DFT results

| Compound | Symmetry | System | Method | Remark | Calculated band gap [eV] | experiment |
|---|---|---|---|---|---|---|
| Rh9Ta2Zr | P-3m1 | under uniaxial strain of +2% in the [11-20] direction | HSE03 | - | 0.0 | - |
| ordered In0.25Ga0.75P0.25Sb0.75 | Pmm2 | - | r2SCANh | - | 0.6 | - |
| IK2NaO | P4/mmm | - | DFT (PBEsol) | - | 1.3 | - |
| Cd2Cs2Po2S | C2/m | - | TM | - | 1.1 | - |
| MgO2 | Pa-3 | - | HSE06 hybrid DFT | - | 6.2 | MgO2 (Pa-3): optical gap = 4.41 eV (nanostructure, UV-Vis absorption) |
| GeHf2N4 | I-42d | +2.4% strain along the [001] axis, no transverse cell relaxation | HSE06 hybrid DFT | - | 2.8 | - |
| AgAlO2 | I-42d | - | DFT (PBEsol) | - | 0.6 | AgAlO2 (Pna21): band gap = 2.95 eV (powder) |
| AuTa | P4/nmm | - | optB88-vdW | - | 0.0 | - |
| Rb2MoCl4Br2 | I4/mmm | on the lattice of Cs2MoCl4Br2 | DFT (PBEsol) | - | 0.0 | - |
| AsTeS2 | P1 | - | HSE06+D3(BJ) | - | 1.1 | - |
| Ga3NiZr2 | R-3m | - | HSE06 hybrid DFT | - | 0.0 | - |
| Cu2Sb-type AlGeMn | - | under biaxial strain of +2% in the (110) plane | rev-vdW-DF2 | - | 0.0 | unstrained AlGeMn (P4/nmm): band gap = 0 eV (metallic, no gap) |
| LiMoNaO4 | I-4 | - | DFT (PBEsol) | - | 4.6 | - |
| BBaN3Sr2 | P4/mmm | - | HSE06 hybrid DFT | - | 0.9 | - |
| Cd4S3Se2TeZn2 | P1 | - | DFT (PBEsol) | - | 0.9 | - |
| CGe2 | I-4m2 | - | HSE06 hybrid DFT | doubtful | 0.4 | - |
| KBaBO3 | C2/m | - | evGW@r2SCAN | - | 6.5 | - |
| Al2BGaSb4 | Amm2 | - | DFT (PBEsol) | - | 0.0 | - |
| GeScTe3 | P-31m | keeping the ScSiTe3 lattice | GW (G₀W₀@r2SCAN) | - | 1.2 | - |
| Li3NaS4Ti | P-43m | - | LAK | - | 3.1 | - |
| BeMg3Se4 | I-42m | - | SCAN0 | - | 4.9 | - |
| Ca2SSe2Sr | Immm | under biaxial strain of -1.2% in the (001) plane | r2SCAN meta-GGA | - | 2.5 | - |
| CaNa2Se4Si | I-42m | - | HSE06 hybrid DFT | - | 3.0 | - |
| CdGaSbTe | R3m | +0.75% biaxial strain in the (0001) plane | HSE06 hybrid DFT | - | 0.5 | - |